When Cs2ThMoO6 (Fm-3m) is calculated with hybrid DFT (HSE06), the net magnetization is 0.00 μ_B/atom.
We ran DFT (r2SCAN) on ZrIrSi (Pnma) and found that its net magnetization is 0.00 μ_B/atom.
We ran DFT (PBE) on Hf2ReRu3Si2 (Pn-3m) and found that its shear modulus is 86 GPa and its Young's modulus E is 230 GPa.
When La₂WO₆ (P3̄m1, trigonal) is calculated with DFT (PBE), the ΔEf is -2.88 eV/atom. In the lab, La2WO6 (phase not stated) shows a formation enthalpy of -2807 kJ/mol.
We ran HISS on LiV₂F₇ (P1̄, triclinic) and found that its band gap calculated with HISS is 5.51 eV and its theoretical difference between the lowest direct and fundamental band gaps (E_dir − Eg) in HISS is 0.09 eV.
We ran DFT (r2SCAN) on Th₂(CN₂)N₂ (P1̄, triclinic) (nonmagnetic calculation) and found that its compression modulus is 127 GPa.
When lithium metaplumbate (Li₂PbO₃) (C2/m, monoclinic) is calculated with DFT (r2SCAN), the net magnetization is 0.00 μ_B/atom.
We ran DFT (r2SCAN) on KMgAlF₆ (P4mm, tetragonal) and found that its net magnetization is 0.00 μ_B/atom.
When Cs2AlVF6 (I4/mmm) is calculated with DFT (r2SCAN), the site magnetic moment (max.) is 2.56 μB, the μ_0M_s is 0.27 T and the energy by which FM order is favored over the best competing order is 0.0 meV per magnetic atom.
When LiV₂O₄ (Fd3̄m, cubic) (u: 3.5, double counting: following, kelvin: 600) is calculated with PBEsol+DMFT at 600 K with U = 3.5 eV, the magnetic-ion share of the DMFT DOS at the gap edge where that share is smaller (0 if gapless or if a wide band sets the gap) is 0.0 %.
We ran LDA against the same mixture on Rb2WSe4 (Pnma) (compare: mixture) and found that its E(compound) − E(competing-phase mixture) in DFT-LDA is 8 meV/atom.
When Pr₂CoAlO₆ (R3̄, rhombohedral) is calculated with DFT (r2SCAN) (remark: 4f moments left out), the net magnetization is 0.00 μ_B/atom.
When wolframite-type scandium orthotantalate (P2/c, monoclinic) is calculated with DFT (r2SCAN), the mass per unit volume is 6.89 g/cc and the E_hull (compound itself excluded from the hull) is -72 meV/atom.
We ran DFT (r2SCAN) on Ca(O2)2 (I4/mcm) and found that its site magnetic moment (max.) is 0.27 μB, its μ_0M_s is 0.00 T and its energy by which FM order is favored over the best competing order is -13 meV per magnetic atom.
When Pb4MnTe5 (R-3m) is calculated with DFT (r2SCAN), the average volume per atom is 32.8 Å^3/atom.
When MnFeO3(OH) (Pc) is calculated with r²SCAN+U, the theoretical bandgap energy is 1.88 eV.
When Ba₂InBSe₅ (Pm, monoclinic) is calculated with DFT (r2SCAN), the mass per unit volume is 4.84 g/cc and the cohesive energy is 4.17 eV/atom.
We ran hybrid DFT (HSE06) on HfBrCl (P2₁/m, monoclinic) and found that its theoretical bandgap energy is 1.11 eV.
We ran DFT (r2SCAN) on Cs₂KInH₆ (Fm3̄m, cubic) and found that its average volume per atom is 19.2 Å^3/atom.
We ran hybrid DFT (HSE06) on rhombohedral aluminium carbide (R3̄m, rhombohedral) and found that its theoretical bandgap energy is 2.15 eV. Experimentally, it has a band gap of 2.3 eV (single crystal, optical absorption).
When Rb₂MnBr₅ (P4/mmm, tetragonal) is calculated with r²SCAN+U, the average volume per atom is 35.5 Å^3/atom.
We ran DFT (r2SCAN) on K₃Ag₃F₁₃ (P1̄, triclinic) (remark: the magnetic order is undecided) and found that its site magnetic moment (max.) is 0.39 μB, its μ_0M_s is 0.04 T and its energy by which FM order is favored over the best competing order is 0.0 meV per magnetic atom.
We ran r²SCAN+U on Ce₂YbHfO₆ (P2₁/c, monoclinic) and found that its site magnetic moment (max.) is 0.98 μB, its μ_0M_s is 0.16 T and its energy by which FM order is favored over the best competing order is 2 meV per magnetic atom.
We ran DFT (r2SCAN) on UPtGa (P6̄2m, hexagonal) and found that its net magnetization is 0.00 μ_B/atom. Measurements on it find a saturation moment per atom of 0.4 μB (Fe2P type, polycrystal, 4.2 K, spontaneous moment).
When CsCl-type zirconium cobalt is calculated with DFT (r2SCAN), the mass per unit volume is 7.54 g/cc, the E_hull (compound itself excluded from the hull) is -128 meV/atom, the cohesive energy is 5.53 eV/atom and the density of states at the Fermi level is 0.52 per eV per atom. In the lab, it shows a density of 7.7 g/cm³.
When SeS₃I (P1̄, triclinic) is calculated with r²SCAN+rVV10, the mass per unit volume is 3.20 g/cc, the E_hull (compound itself excluded from the hull) is 36 meV/atom and the cohesive energy is 2.64 eV/atom.
We ran r²SCAN+U on MnCrCl₆ (C2, monoclinic) and found that its mass per unit volume is 2.74 g/cc and its E_hull (compound itself excluded from the hull) is 12 meV/atom.
When BeIn₂S₄ (I4̄, tetragonal) is calculated with TASK, the theoretical direct–fundamental bandgap difference (TASK) is 0.00 eV.
We ran hybrid DFT (HSE06) on ordered Cs₀.₂₅Rb₀.₇₅F (Pm3̄m, cubic) and found that its theoretical smallest direct band-gap energy Eg,dir is 7.19 eV.
We ran r²SCAN+rVV10 on La2BiI2 (P-3m1) and found that its mass per unit volume is 6.13 g/cc, its E_hull (compound itself excluded from the hull) is -10 meV/atom, its cohesive energy is 4.31 eV/atom and its density of states at the Fermi level is 0.38 per eV per atom.
When RbAuI2 (I-42m) is calculated with hybrid DFT (HSE06), the theoretical bandgap energy is 3.25 eV.
We ran hybrid DFT (HSE06) on RbLaTe₄ (P4/nbm, tetragonal) and found that its theoretical bandgap energy is 1.03 eV.